First-principles data

Q: What does DFT (PBEsol) give for yttrium aluminum gallium nitride (YAl3Ga2N6) (P3m1) (ε_biax = -2.4% in the (0001) plane)?
A: The cell volume per atom is 9 Å^3/atom.

Q: What does DFT (PBEsol) give for AlSbO4 (aluminum antimonate) (P3221) (remark: without LO-TO splitting)?
A: The highest Γ-point phonon frequency is 923 cm⁻¹.

Task: estimate the DFT (PBEsol) result for Tl2OsCl3Br3 (Fmm2) (ε_biax = +1.2% in the (001) plane).
Answer: lattice parameter a 9.721 Å, cell length b 10.18 Å, unit-cell parameter c 9.800 Å, D_calc 6.474 g/cm³, nearest-neighbor distance averaged over all atoms 2.615 Å and minimum distance from Os to its nearest neighbors 2.310 Å

Q: What does DFT (PBE) give for SnGe3 (P-6m2)?
A: The cell volume per atom is 27 Å^3/atom.

Q: What does DFT (PBE) give for palladium nickel germanide (PdNiGe2) (Pmn21) (uniaxial strain ∥ [100]: +1%)?
A: The cell volume per atom is 16 Å^3/atom.

Task: estimate the DFT (PBEsol) result for gadolinium manganese indium oxide (GdMnInO4) (I4mm).
Answer: formation enthalpy -2.1 eV per atom

Q: What does DFT (PBE) give for Ag2PbAsI (P3m1)?
A: The lowest Γ-point phonon frequency excluding acoustic modes (imaginary reported as negative) is 23.14 cm⁻¹.

Task: estimate the DFT (PBEsol) result for SnSiO4 (P2) (uniaxial strain ∥ [100]: -1.5%).
Answer: longest Si–neighbour distance in the first coordination sphere 1.651 Å and average lateral strain 0.632 %

Task: estimate the PET-OMat-S+D3(BJ) (machine-learned potential) result for Hf3Si3N8 (R-3m).
Answer: lowest Γ-point phonon frequency excluding acoustic modes (imaginary reported as negative) 107.8 cm⁻¹

Task: estimate the HSE06@PBE result for Na3LiNb4O12 (C2) (+1.5% biaxial strain in the (001) plane, other dimensions held).
Answer: computed E_gap 5.6 eV

Task: estimate the SevenNet-l3i5+D3(BJ) (machine-learned potential) result for cubic perovskite KMgF3 (Pm-3m).
Answer: cell volume per atom 13 Å^3/atom
When KMgF3 (Pm-3m) is measured, the volume is 12.67 Å³/atom (diffraction).

Task: estimate the LAK result for iridium ruthenium nickel silicide (IrRuNi6Si8) (Pm).
Answer: computed E_gap 0.0 eV

Task: estimate the DFT (PBE) result for yttrium scandium gallium nitride (Y2ScGaN4) (R3m) (remark: doubtful: it includes the strain energy of another functional's geometry).
Answer: formation enthalpy -1.5 eV per atom

Task: estimate the DFT (PBEsol) result for HfGeN2 (P4/mmm).
Answer: D_calc 10.04 g/cm³, nearest-neighbor distance averaged over all atoms 2.249 Å, lattice parameter a 3.181 Å, unit-cell parameter c 4.563 Å and ⟨d⟩ from the Ge site to its 6 NNs 2.260 Å

Task: estimate the WC result for Ge2Si (P3m1).
Answer: computed E_gap 0.4 eV

Task: estimate the DFT (r2SCAN) result for MgCu2-type ZrZn2 (at a pressure of 6 GPa).
Answer: cell volume per atom 16 Å^3/atom
In experiments on ZrZn2 (Fd-3m) at ambient pressure, the volume is 16.86 Å³/atom (diffraction).

Task: estimate the DFT (PBEsol) result for lanthanum indium gallium oxide (La2InGaO6) (R3).
Answer: D_calc 6.669 g/cm³, nearest-neighbor distance averaged over all atoms 2.105 Å, lattice parameter a 5.646 Å, unit-cell parameter c 15.11 Å and ⟨d⟩ from the La site to its 6 NNs 2.430 Å

Task: estimate the DFT (LDA) result for platinum cobalt silicide (PtCoSi2) (P21/m) (constrained to the PtPdSi2 lattice).
Answer: computed E_gap 0.0 eV

Q: What does DFT (PBEsol) give for an atomically thin sheet of Pb2SSe?
A: The lattice parameter a is 4.250 Å, the cell length b is 4.252 Å, the nearest-neighbor distance averaged over all atoms is 2.726 Å, the thickness between the outermost atoms is 2.780 Å, the minimum distance from Pb to its nearest neighbors is 2.671 Å and the longest Pb–neighbour distance in the first coordination sphere is 3.045 Å.

Q: What does GFN1-xTB (tight binding) give for aluminum gallium arsenide (AlGa2As3) (P3m1)?
A: The cell volume per atom is 23 Å^3/atom.

Q: What does DFT (PBE) give for barium lead zirconium oxide (BaPbZr2O6) (Pmm2) (ε_biax = +1.5% in the (100) plane)?
A: The strain-induced change in total energy is 4.290 meV per atom and the average in-plane normal stress (+ tensile, − compressive) is 3.190 GPa.

Q: What does DFT (r2SCAN) give for In3GaSe4 (I-42m) (-1.5% uniaxial strain along [001])?
A: The lattice parameter a is 8.165 Å, the unit-cell parameter c is 6.492 Å, the D_calc is 5.602 g/cm³, the nearest-neighbor distance averaged over all atoms is 2.660 Å, the minimum distance from Ga to its nearest neighbors is 2.437 Å and the longest Ga–neighbour distance in the first coordination sphere is 2.437 Å.

Task: estimate the DFT (PBEsol) result for tetragonal perovskite PTO (uniaxial strain ∥ [100]: -1.2%).
Answer: strain-induced change in total energy 0.598 meV per atom and tension-positive uniaxial stress -1.319 GPa

Q: What does DFT (PBE) give for cadmium zinc telluride (Cd5Zn3Te8) (Cm)?
A: The formation enthalpy is -0.4 eV per atom.

Q: What does DFT (PBEsol) give for ScInGaN3 (Imm2) (+2.4% biaxial strain in the (001) plane, other dimensions held)?
A: The nearest-neighbor distance averaged over all atoms is 2.076 Å, the minimum distance from Ga to its nearest neighbors is 2.023 Å and the longest Ga–neighbour distance in the first coordination sphere is 2.027 Å.

Task: estimate the PET-OMat-S (machine-learned potential) result for zirconium silver germanide (Zr3Ag4Ge2) (P-62m) (-3% (0001) biaxial strain, out-of-plane dimension fixed).
Answer: strain-induced change in total energy 27.32 meV per atom and average in-plane normal stress (+ tensile, − compressive) -8.455 GPa

Q: What does MACE-MPA-0 (machine-learned potential) give for Zr2Nb4C3N3 (P3m1)?
A: The compression modulus is 297 GPa.

Task: estimate the DFT (LDA) result for B1 indium nitride.
Answer: cell volume per atom 12 Å^3/atom
Experiment gives InN (P63mc) a volume of 15.39 Å³/atom (diffraction).

Task: estimate the PBE+D3(BJ) result for Na3AuI4 (R-3m).
Answer: formation enthalpy -1.2 eV per atom

Task: estimate the DFT (PBE) result for SnSi7C8 (P3m1).
Answer: electron effective mass 0.38 m_e

Task: estimate the DFT (LDA) result for orthorhombic NiGe (Pnma).
Answer: mean density of states in a window of roughly ±0.2 eV centred on EF 0.265 states/eV per atom

Q: What does GW (G₀W₀@PBE) give for KSr2AsI2 (P-6m2) (on the lattice of RbSr2AsI2)?
A: The computed E_gap is 1.7 eV.